We ran r²SCAN+rVV10 on Cl3 Sb1 (space group P6_3/m) and found that its average volume per atom is 26 A^3/atom.
When Ti2PdN (titanium palladium nitride) (space group P6_3/mmc) is calculated with DFT (r2SCAN), the average volume per atom is 13 A^3/atom.
We ran DFT (r2SCAN) on Ta2N (tantalum nitride) (space group P-3m1) and found that its average volume per atom is 13 A^3/atom.
We ran vdW-DF-cx on CaPb2Cl6 (space group P-62m) and found that its average volume per atom is 24 A^3/atom.
We ran r²SCAN+rVV10 on K2TiGeSe4 (space group I-42m) and found that its average volume per atom is 28 A^3/atom.
We ran DFT (r2SCAN) on ScCrB4 (scandium chromium boride) (space group P6/mmm) and found that its average volume per atom is 9 A^3/atom.
When N4 S1 Sc5 (space group R-3m) is calculated with DFT (r2SCAN), the average volume per atom is 13 A^3/atom.
In the lab, NaCa4(BO3)3 (Ama2) shows a volume of 11.50 Å³/atom (295 K, diffraction). We ran DFT (r2SCAN) on NaCa4(BO3)3 (space group C2) and found that its average volume per atom is 12 A^3/atom.
When Ba4Bi2O (barium bismuth oxide) (space group I4mm) is calculated with hybrid DFT (HSE06), the average volume per atom is 38 A^3/atom.
Experimentally, IrTe (P63/mmc) has a volume of 18.09 Å³/atom (diffraction). When NiAs-type IrTe is calculated with r²SCAN+rVV10, the average volume per atom is 20 A^3/atom.
We ran DFT-PBEsol on BiSb (bismuth antimonide) (space group Fm-3m) and found that its average volume per atom is 31 A^3/atom.
When Ca2Mg4Cd5 intermetallic (space group Ibam) is calculated with DFT-PBEsol, the average volume per atom is 24 A^3/atom.
When SnIr2AsSe2 (space group Pm) is calculated with r²SCAN+rVV10, the average volume per atom is 19 A^3/atom.
We ran optB86b-vdW on In2Al2BiAs3 (indium aluminum bismuth arsenide) (space group P3m1) and found that its average volume per atom is 28 A^3/atom.
When CaPt4Ge12 (calcium platinum germanide) (space group Im-3) is calculated with DFT (r2SCAN), the average volume per atom is 19 A^3/atom.
When ordered Na0.25Li0.75I (space group Pmn2_1) is calculated with DFT (r2SCAN), the average volume per atom is 36 A^3/atom.
We ran DFT (r2SCAN) on ThPdAs2 (space group P4/nmm) and found that its average volume per atom is 21 A^3/atom.
We ran DFT (r2SCAN) on Y2AsTe (space group R-3m) and found that its average volume per atom is 27 A^3/atom.
When Ag1 Sb2 Te4 Tl1 (space group C2/m) is calculated with DFT (r2SCAN), the average volume per atom is 31 A^3/atom.
Measurements on CuScO2 (P63/mmc) find a volume of 12.79 Å³/atom (250 K, diffraction). We ran DFT (r2SCAN) on CuScO2 (copper scandium oxide) (space group Pnnm) (non-spin-polarized) and found that its average volume per atom is 11 A^3/atom.
We ran r²SCAN+rVV10 on InTe2 (indium telluride) (space group P-3m1) and found that its average volume per atom is 30 A^3/atom.
When Ba3N (barium nitride) (space group P6_3/mcm) is calculated with r²SCAN+D3, the average volume per atom is 45 A^3/atom.
We ran r²SCAN+rVV10 on Ag1 Ga1 Si1 Te4 (space group I-4) and found that its average volume per atom is 31 A^3/atom.
We ran DFT (r2SCAN) on Tl2Se3 (thallium selenide) (space group C2/c) and found that its average volume per atom is 29 A^3/atom.
When BN (P63/mmc) is measured, the volume is 9.04 Å³/atom (diffraction). We ran r²SCAN+D4 on hexagonal BN and found that its average volume per atom is 9 A^3/atom.
We ran DFT (r2SCAN) on sulvanite-type Cu3TaSe4 and found that its average volume per atom is 23 A^3/atom.
When Sr4Nb3O9 (strontium niobium oxide) (space group Immm) is calculated with r²SCAN+rVV10, the average volume per atom is 14 A^3/atom.
We ran DFT-PBE on MnCu2P2 (manganese copper phosphide) (space group P-4m2) and found that its average volume per atom is 15 A^3/atom.
When C1 Nb2 P1 (space group P6_3/mmc) is calculated with DFT (r2SCAN), the average volume per atom is 14 A^3/atom.
We ran DFT-PBEsol on Li2Be4Al2B3 (lithium beryllium aluminum boride) (space group I4/mmm) and found that its average volume per atom is 10 A^3/atom.
We ran DFT (r2SCAN) on KAg2VS4 (potassium silver vanadium sulfide) (space group I-42m) and found that its average volume per atom is 23 A^3/atom.
We ran r²SCAN+rVV10 on Ag3AuI4 (silver gold iodide) (space group Pm-3m) and found that its average volume per atom is 28 A^3/atom.